DFT results

La₁₀Sn₃Sb₃ (P6̄2m, No. 189) was studied in DFT (r2SCAN), where its lattice constant a equals 9.560 Å and its lattice constant c equals 6.842 Å.
A Na-on-Zr substitution (Na(Zr)) in ZrPd₃Ge₂ (Pmc2₁, No. 26) (1 in 4) was studied in r2SCAN+SOC (remark: doubtful: it includes the strain energy of another functional's geometry), where its substitution energy equals 1.5 eV.
the (101) La₅Ag₄Sn surface (P4/mmm, No. 123) (14.6 Å film) was studied in DFT-PBEsol, where its density of states within about 0.2 eV of the Fermi level equals 0.978 states/eV per atom.
the (101̄1) Nd₂CN₂O₂ surface (P3̄m1, No. 164) (6.2 Å film) was studied in SevenNet-l3i5 (machine-learned potential), where its surface energy equals 1.1 J/m2.
Within DFT-PBEsol, an Y-on-La substitution (Y(La)) (9-fold site) in La₄NiGa₃ (Pmm2, No. 25) (1 in 16) is found to have a substitution energy of -0.2 eV.
Within DFT-PBEsol, the (010) Ti₄CoAl₃ surface (Cm, No. 8) (6.0 Å film) is found to have a density of states within about 0.2 eV of the Fermi level of 1.075 states/eV per atom.
the (110) Ta₄W₅Mo surface (P4/mmm, No. 123) (4.5 Å film) was studied in EAM (force field), where its surface energy equals 2.2 J/m2.
Within hybrid DFT (HSE06), a neutral Co vacancy in Ir2CoPt (R3m) (36-atom cell) (remark: doubtful: the cells may be in different spin or electronic states, so their differences needn't come from the stated change) is found to have a spin polarisation near the Fermi level of -1.66 %, a net spin moment of the cell of 22.16 μB and a largest spin moment on one atom of 2.389 μB.
Ba₄GeTeBr₂ (P2/m, No. 10) was studied in WC, where its computed band gap equals 0.0 eV.
Within PET-OMat-S (machine-learned potential), ZrTiCo₂Ge₂ (Cm, No. 8) is found to have a volume of 15 Å³/atom.
The neutral Ag vacancy (V(Ag)) in Sc₄AuAg₂In (R3̄m, No. 166) (32-atom cell) was studied in DFT (r2SCAN), where its density of states within about 0.4 eV of the Fermi level equals 0.780 states/eV per atom.
Within r2SCAN+SOC, Nb₂B₃ (C2/c, No. 15) is found to have a density of states within about 0.4 eV of the Fermi level of 0.275 states/eV per atom.
Within DFT-PBEsol, neutral antisite Co on the Sc sublattice (Co(Sc)) in Sc₂CoAl₃ (P6₃/mmc, No. 194) (36-atom cell, from the pure elements) is found to have a defect formation energy of 1.7 eV.
Within PBEsol+SOC, the (100) CeNi₂Ge₂ surface (I4/mmm, No. 139) (4.1 Å film) is found to have a work function of 4.1 eV.
As measured, undoped CdSiP2 (I-42d) has a band gap of 2.2 eV. Within DFT-PBEsol, an Au-on-Cd substitution (Au(Cd)) in CdSiP₂ (I4̄2d, No. 122) (1 in 10) is found to have a computed widest gap near the Fermi level of 0.868 eV and a computed gap between filled and empty levels of 0.000 eV.
Within r2SCAN+SOC, the (100) Mg₃La₂Pd₂ surface (C2/m, No. 12) (4.8 Å film) (remark: doubtful: it includes the strain energy of another functional's geometry) is found to have a surface energy of 1.0 J/m2.